According to DFT (LDA), RuCuAl2 in P4/mmm has a D(E) averaged from about 0.2 eV below to about 0.2 eV above E_F of 0.368 states/eV per atom and an average band velocity magnitude at E_F of 6.425 10⁵ m/s.
At the DFT (PBEsol) level, tetragonal ordered Ge2.5Si0.5N4 in I-4, tetragonal (-1.5% (100) biaxial strain) shows a c of 6.615 Å, a ρ of 5.493 g/cm³, a mean nearest-neighbour distance of 1.801 Å, a shortest Ge nearest-neighbour distance of 1.826 Å, a distance from Ge to its farthest first-shell neighbor of 1.859 Å and a strain perpendicular to the (100) plane of 1.766 %.
At the DFT (PBEsol) level, cubic Ba2ZrTiO6 in Fm-3m, cubic (+1.5% [110] uniaxial strain) shows a cell volume per atom of 13.6 A^3/atom.
At the HSE06@PBE level, Ga3AlO6 in R3 shows a calculated lowest direct band-gap energy E_dir of 4.823 eV. Measurements on Al0.5Ga1.5O3 (alloy, monoclinic beta, C2/m) find a band gap of 5.15 eV (film, XPS energy loss onset).
At the DFT (PBEsol) level, tetragonal CrB in I41/amd (-1.5% uniaxial strain along [100]) shows a D(E) averaged from about 0.2 eV below to about 0.2 eV above E_F of 0.512 states/eV per atom and a total energy per atom referenced to zero strain of 3.066 meV/atom.
According to MEAM (force field), Mn2Fe3 in Fmmm has a G_H of 66.81 GPa and a Young's modulus (Voigt–Reuss–Hill average) of 175.7 GPa.
According to LAK, cubic iron monosilicide in Pm-3m, cubic has a Debye temperature Θ_D from the average sound velocity of 654.1 K. In experiments on FeSi (P213), the Debye temperature is 520 K.
According to DFT (PBE), hexagonal Hf3As2S3 in P-62m, hexagonal (with the lattice vectors of Hf3P2S3) has a D(E) averaged from about 0.2 eV below to about 0.2 eV above E_F of 0.147 states/eV per atom.
According to DFT (PBEsol), cubic SrVO3 (magnetic ordering: ferromagnetic) has an a-axis lattice constant of 3.812 Å, a ρ of 5.591 g/cm³ and a mean nearest-neighbour distance of 2.064 Å. In the lab, SrVO3 (cubic perovskite, Pm-3m) shows a = 3.842 Å (powder X-ray diffraction).
According to PET-MAD-S 1.6 (machine-learned potential), CaGeCS in Pmm2 (remark: without LO-TO splitting) has an ω_max(Γ) of 627 1/cm.
According to PBE+D3(BJ), InGaS2 in P-6m2 (+4.5% biaxial strain in the (0001) plane, other dimensions held) has a total energy per atom referenced to zero strain of 30.17 meV/atom and an average in-plane stress (σ_xx + σ_yy)/2 (tensile > 0) of 4.228 GPa.
At the rSCAN level, trigonal H2NiO2 in P-3m1, trigonal shows a largest local magnetic moment (spin contribution) of 1.659 μ_B. Experimentally, H2NiO2 (P-3m1) has an ordered moment of 2 μB (beta, brucite type, powder, for Ni, neutron diffraction).
According to PET-OMat-S (machine-learned potential), tetragonal tetrapalladium sulfide in P-421c, tetragonal has a cell volume per atom of 15.2 A^3/atom.
According to vdW-DF-C09, Ruddlesden-Popper barium orthostannate (-3.6% (001) biaxial strain, out-of-plane dimension fixed) (remark: without LO-TO splitting) has an ω_max(Γ) of 767 1/cm.
According to AM05, hexagonal ordered Ni2Ge0.5Si0.5 in P-6m2, hexagonal (at 2.5 GPa) has a D(E) averaged from about 0.2 eV below to about 0.2 eV above E_F of 0.566 states/eV per atom.
According to DFT (PBEsol), hexagonal lanthanum disilicide in P6/mmm, hexagonal (with the lattice vectors of LaGa2) has a D(E) averaged from about 0.2 eV below to about 0.2 eV above E_F of 0.732 states/eV per atom and an average band velocity magnitude at E_F of 5.750 10⁵ m/s.
According to DFT (PBEsol), ZnGeS2 in R-3m has a cell volume per atom of 17.4 A^3/atom.
At the GFN1-xTB (tight binding) level, trigonal ordered MoS1.5Se0.5 in P3m1, trigonal (remark: doubtful: it relaxed to a cell whose proportions differ from the given one's by over 8%) shows a G_H of 23.56 GPa, a Young's modulus (Voigt–Reuss–Hill average) of 61.15 GPa, a C11 of 141.8 GPa, a C12 of 38.80 GPa and a C13 of 10.55 GPa.
According to DFT (PBE), Cs2LiBiCl6 in P4/mmm has a cell volume per atom of 33.3 A^3/atom.
According to PET-OMAD-S (machine-learned potential), rhombohedral Hf5CN4 in R-3m, rhombohedral (+1% (0001) biaxial strain) has a cell volume per atom of 11.7 A^3/atom.
At the DFT (LDA) level, rock-salt LiBr in Fm-3m shows a cell volume per atom of 18.9 A^3/atom. When it is measured, the volume is 20.81 Å³/atom (diffraction).
At the GFN1-xTB (tight binding) level, Sn2SiGe3 in P3m1 (+0.75% biaxial strain in the (0001) plane) shows a cell volume per atom of 26.8 A^3/atom.
At the optB88-vdW level, tetragonal K2TaNbO6 in P4mm, tetragonal (-1.5% [100] uniaxial strain) shows a calculated electronic band gap of 1.50 eV. When unstrained KTa0.5Nb0.5O3 (alloy) is measured, the band gap is 3.6 eV.
According to PBE+D3(BJ), monoclinic In6Te2Se3S in Cm, monoclinic (-4.5% (010) biaxial strain, out-of-plane dimension fixed) has a total energy per atom referenced to zero strain of 27.38 meV/atom and an average in-plane stress (σ_xx + σ_yy)/2 (tensile > 0) of -3.559 GPa.
At the DFT (r2SCAN) level, cubic CaZrO3 in Pm-3m (at 1.5 GPa) shows a frequency of the lowest Γ-point optical mode (negative values denote imaginary frequencies) of -177.2 1/cm.
At the DFT (PBEsol) level, GeC3O8 in C2 shows a cell volume per atom of 8.8 A^3/atom.
According to MACE-MPA-0 (machine-learned potential), orthorhombic ordered Hf0.25Zr0.75S2 in C222, orthorhombic has a cell volume per atom of 23.9 A^3/atom.
At the DFT (PBEsol) level, hexagonal VAl in P-6m2, hexagonal (with the lattice vectors of TiAl) shows a frequency of the lowest Γ-point optical mode (negative values denote imaginary frequencies) of 166.9 1/cm.
At the DFT (PBE) level, tetragonal Li2TaNbO6 in P4/m, tetragonal (at 8 GPa) shows a calculated electronic band gap of 2.20 eV.
At the DFT (PBEsol) level, orthorhombic InGa2N2As in Imm2, orthorhombic shows a D(E) averaged from about 0.2 eV below to about 0.2 eV above E_F of 0.158 states/eV per atom.
According to rev-vdW-DF2, CdI2-type cobalt(II) bromide (magnetic ordering: ferromagnetic) has a largest local magnetic moment (spin contribution) of 2.422 μ_B. When CoBr2 (hexagonal, P-3m1) is measured, the ordered moment is 2.8 μB (for Co, neutron diffraction).
According to DFT (r2SCAN), monoclinic In4Al2As5Sb in Cm, monoclinic has a cell volume per atom of 27.5 A^3/atom.